Simulation summary

In3P2Sb (space group #119), under 1 GPa
functional: DFT-PBEsol
remark: without LO-TO splitting
maximum zone-center phonon frequency (no LO-TO splitting): 305 cm-1
experiment: In3P2Sb (alloy, F-43m): highest zone-centre phonon = 295 cm⁻¹ (film, room-temperature Raman scattering)

ordered Sn0.5Ge0.125Si0.375 (space group #160), +4.5% shear, axes [1-100] and [0001]
functional: DFT-r2SCAN
remark: without LO-TO splitting
maximum zone-center phonon frequency (no LO-TO splitting): 449 cm-1

Ru2AlSi (space group #225), uniaxial strain ∥ [110]: +1%, transverse dimensions constant
functional: DFT-r2SCAN
remark: without LO-TO splitting
maximum zone-center phonon frequency (no LO-TO splitting): 354 cm-1

WAlO4 (space group #65), (001) in-plane biaxial strain of -1%
functional: PET-OMAD-S (machine-learned potential)
remark: without LO-TO splitting
maximum zone-center phonon frequency (no LO-TO splitting): 892 cm-1

CsKNaSb (space group #164), -3% strain applied along the [11-20] axis
functional: DFT-HSE06
remark: without LO-TO splitting
maximum zone-center phonon frequency (no LO-TO splitting): 159 cm-1

chalcopyrite CuInS2 (space group I-42d)
functional: DFT-PBEsol
remark: without LO-TO splitting
maximum zone-center phonon frequency (no LO-TO splitting): 320 cm-1
experiment: highest zone-centre phonon = 328 cm⁻¹ (infrared spectroscopy)

InGaB2N4 (space group #121)
functional: DFT-r2SCAN
remark: without LO-TO splitting
maximum zone-center phonon frequency (no LO-TO splitting): 908 cm-1

BiSbTe2Cl2 (space group #6)
functional: rVV10
remark: without LO-TO splitting
maximum zone-center phonon frequency (no LO-TO splitting): 174 cm-1

VInSbF6 (space group #143), +2% biaxial (0001) strain at constant perpendicular cell length
functional: r²SCAN+rVV10
remark: without LO-TO splitting
maximum zone-center phonon frequency (no LO-TO splitting): 463 cm-1

K2PbZrTe4 (space group #10)
functional: DFT-PBEsol
remark: without LO-TO splitting
maximum zone-center phonon frequency (no LO-TO splitting): 165 cm-1

LiBa4CuC2O10 (space group #121), uniaxial strain ∥ [100]: +1.5%, transverse dimensions constant
functional: DFT-r2SCAN
remark: without LO-TO splitting
maximum zone-center phonon frequency (no LO-TO splitting): 1453 cm-1

ordered Hf0.25Zr0.75N (space group #47)
functional: DFT-r2SCAN
remark: without LO-TO splitting
maximum zone-center phonon frequency (no LO-TO splitting): 524 cm-1

stannite Cu2CdSnTe4, uniaxial strain ∥ [100]: +2.25%, transverse dimensions constant
functional: DFT-PBEsol
remark: without LO-TO splitting
maximum zone-center phonon frequency (no LO-TO splitting): 178 cm-1
experiment: unstrained Cu2CdSnTe4 (I-42m): highest zone-centre phonon = 196 cm⁻¹ (powder, Raman)

ordered PtSe1.2Te0.8 (space group #156)
functional: rVV10
remark: without LO-TO splitting
maximum zone-center phonon frequency (no LO-TO splitting): 189 cm-1

LaAg5 (space group #216)
functional: DFT-PBEsol
remark: without LO-TO splitting
maximum zone-center phonon frequency (no LO-TO splitting): 242 cm-1

WAl (space group #129), fixed WSi cell
functional: DFT-HSE06
remark: without LO-TO splitting
maximum zone-center phonon frequency (no LO-TO splitting): 440 cm-1

NbRu3B (space group #221)
functional: DFT-HSE06
remark: without LO-TO splitting
maximum zone-center phonon frequency (no LO-TO splitting): 694 cm-1

Ag2CuSbTe4 (space group #121), -1% strain applied along the [100] axis
functional: DFT-r2SCAN
remark: without LO-TO splitting
maximum zone-center phonon frequency (no LO-TO splitting): 170 cm-1

Ra2ZrSnO6 (space group #225), (001) in-plane biaxial strain of +1%
functional: DFT-r2SCAN
remark: without LO-TO splitting
maximum zone-center phonon frequency (no LO-TO splitting): 720 cm-1

NbNiCuAl (space group #216)
functional: DFT-PBEsol
remark: without LO-TO splitting
maximum zone-center phonon frequency (no LO-TO splitting): 290 cm-1

VCo (space group Pm-3m)
functional: DFT-PBEsol
remark: without LO-TO splitting
maximum zone-center phonon frequency (no LO-TO splitting): 204 cm-1

Be2CuAlS4 (space group I-42m)
functional: PET-MAD-S 1.6 (machine-learned potential)
remark: without LO-TO splitting
maximum zone-center phonon frequency (no LO-TO splitting): 566 cm-1

cubic Cu3N, +2.25% biaxial (001) strain at constant perpendicular cell length
functional: DFT-PBEsol
remark: without LO-TO splitting
maximum zone-center phonon frequency (no LO-TO splitting): 678 cm-1
experiment: Cu3N (cubic anti-ReO3, Pm-3m): highest zone-centre phonon = 629.1 cm⁻¹ (film, FTIR reflectivity and transmissivity)

SrCaGe2Se4 (space group P2/m), -1.2% biaxial strain in the (001) plane
functional: DFT-r2SCAN
remark: without LO-TO splitting
maximum zone-center phonon frequency (no LO-TO splitting): 210 cm-1